DFT results

With r2SCAN meta-GGA, we obtain for CaAl2Si2-type As2BaCd2 (P-3m1, No. 164) a G_Hill of 29.78 GPa, a Young's modulus (Voigt–Reuss–Hill average) of 74.73 GPa, an elastic constant C11 of 97.65 GPa, an elastic constant C12 of 29.10 GPa and an elastic constant C13 of 28.99 GPa. Calculations on monoclinic Ge2N4Si (Pm, No. 6) (+1% axial strain in the [010] direction) with HSE06@PBE yield a calculated electronic band gap of 4.58 eV. Calculations on SnSiO4 (Cmmm) (-2% biaxial strain in the (001) plane) with GGA-PBEsol yield a unit-cell parameter a of 6.150 Å, a lattice parameter b of 6.308 Å, a length of lattice vector c of 2.999 Å, a mass density of 6.017 g/cc, an average nearest-neighbour interatomic distance of 1.823 Å and a shortest Si nearest-neighbour distance of 1.726 Å. With MEAM (force field), we obtain for rock-salt TiN (Fm-3m) (+1% uniaxial strain along [001]) an average volume per atom of 9.7 Å³ per atom. As measured, unstrained TiN (Fm-3m) has a volume of 9.51 Å³/atom (diffraction).